Calculated properties

At the optB88-vdW level, the cesium tin lead iodide Cs4Sn3PbI12 (Im-3m) shows an E_form of -1.3 eV atom⁻¹.
At the Stillinger-Weber (force field) level, a (100) slab of cadmium mercury telluride CdHg4Te5 (I-4m2) (9.4 Å thick film) shows a surface energy of 0.5 J/m^2.
According to GGA-PBE, TaNbCN (R3m) has a density of states N(E) averaged over approximately EF ± 0.4 eV of 0.304 states/eV per atom.
At the r²SCAN level, InGaTe2 (R-3m) shows a length of lattice vector a of 4.282 Å and a c of 20.98 Å.
At the r²SCAN level, a neutral La-on-Na antisite (La_Na) in sodium lanthanum zirconium oxide NaLaZr2O6 (Imm2) (40-atom supercell) shows an average nearest-neighbor outward relaxation at the defect site of -0.084 Å and a max. displacement of host atoms of 0.156 Å.
According to GGA-PBE, a neutral Se vacancy (V_Se) (next to 2 Al and 1 Ga) in a sheet of aluminum indium gallium selenide Al2InGaSe4 (32-atom supercell) (remark: doubtful) has an ionization energy of 5.6 eV.
At the r²SCAN level, a neutral Au vacancy (V_Au) in MgBe4Au3 intermetallic (R3) (32-atom supercell) shows a density of states N(E) averaged over approximately EF ± 0.4 eV of 0.210 states/eV per atom.
At the PET-OMat-S (machine-learned potential) level, half-Heusler VFeSb(110) (8.1 Å thick film) shows a surface energy of 1.6 J/m^2.
At the WC level, a substitutional Cl impurity at the S site (Cl_S) (site 2 of 7) in Zn8S7Se (P3m1) (14.3% Cl doping) (remark: doubtful) shows a net μ_spin per cell of 0.225 μ_B and a largest atomic spin magnetic moment of 0.104 μ_B.
According to GGA-PBEsol, La3BiAl4O12 (Im-3m) has a calculated electronic band gap of 3.8 eV.
At the GGA-PBE level, Sr2F3Cl (R3m) shows a length of lattice vector a of 4.175 Å, a c of 24.71 Å, a ρ_calc of 3.576 g/cc, a ⟨dNN⟩ of 2.530 Å and a shortest interatomic distance of 2.390 Å.
Experiment gives CdTiO3 (R-3) a volume of 11.85 Å³/atom (diffraction). According to DFT-LDA, ilmenite CdTiO3 (R-3) has a volume of 11 A^3/atom.